Calculated properties

Formula & Space group & System & Functional & Remark & Magnetic moment [Bohr magnetons per atom] & expt. \\
\hline
Fe2CoPt & P-6m2, hexagonal & - & r2SCAN & - & 1.95 & - \\
Hf2TiNbO8 & P2/m, monoclinic & lattice fixed to that of Hf2TiVO8 & PBE & - & 0.03 & - \\
WVSe3Te & - & 2D sheet & PBE & - & 0.13 & - \\
NaMnAsO4 & Pnma, orthorhombic & [010]–[100] shear strain: +2.4% & PBE & not the ground state & 0.71 & - \\
Mn2GeO4 & P212121 & - & PBE+U & - & 0.00 & - \\
Co2NiPO7 & Cm & - & r2SCAN & - & 0.00 & - \\
Cs2CuCrF6 & I4/mmm, tetragonal & - & PBE+U & - & 0.00 & - \\
K2NiS2O6 & R-3m, rhombohedral & - & PBE+U & - & 0.00 & - \\
calcium ruthenium trioxide (CaRuO3) & I4/mcm, tetragonal & - & r2SCAN & - & 0.40 & - \\
Mo4AlS8 & F-43m & - & WC & doubtful: the smearing may have much effect on the result & 0.00 & - \\
Tl2V4O9 & C2/m, monoclinic & - & PBE+U & - & 0.27 & - \\
NiCoIn & P6_3/mmc, hexagonal & lattice fixed to that of NiAuIn & PBE & - & 0.55 & - \\
Fe2CoNi2 & I4mm, tetragonal & - & PBEsol & - & 1.65 & - \\
α-cobalt & P6_3/mmc, hexagonal & - & PBE & - & 1.56 & saturation moment per atom 1.71 μB (hexagonal, low temperature) \\
Hg2Fe2OF6 & Fd-3m, cubic & - & PBE+U & - & 0.00 & - \\
lithium copper vanadate (LiCuVO4) & Imma, orthorhombic & -4.5% isotropic strain within the (010) plane & HSE06 & - & 0.14 & unstrained LiCuVO4 (Imma): saturation moment per atom 0.1643 μB (single crystal, in a saturating field, along c, 1.3 K, pulsed-field magnetisation) \\
VBiCl & P3m1, trigonal & - & rev-vdW-DF2 & - & 0.39 & - \\
MoVS4 & P-6m2, hexagonal & -0.5% isotropic strain within the (0001) plane & PBE+D3(BJ) & - & 0.12 & - \\
iron (Fe) & I4/mmm, tetragonal & - & PW91 & - & 0.00 & Fe (bct, I4/mmm): saturation moment per atom 2.2 μB (40 K, 0.8 nm film on MgO(001), Au capped, polarised neutron reflection) \\
Mg2Cr2Ta2O9 & C2/c, monoclinic & - & PBE+U & - & 0.53 & - \\
ordered Ba1.5Sr1.5MnN3 & P-6, hexagonal & +3% isotropic strain within the (0001) plane & PBEsol & - & 0.15 & - \\
fcc nickel & - & -1.5% isotropic strain within the (111) plane & PBEsol & - & 0.61 & unstrained Ni (fcc, Fm-3m): saturation moment per atom 0.6 μB \\
LiFe2Ga3O8 & Pmna, orthorhombic & - & PBE+U & - & 0.00 & Li0.5FeGa1.5O4 (alloy): saturation moment per atom 0.114 μB (78 K, quenched from 1200 °C) \\
MoReTe4 & P-6m2, hexagonal & - & WC & - & 0.06 & - \\